Simulation summary

Compound	Space group	Method	Cell volume per atom [Å^3/atom]	experimental value
FeVO4	Cmmm	PBEsol	9	FeVO4 (Cmcm): volume = 11.86 Å³/atom (diffraction)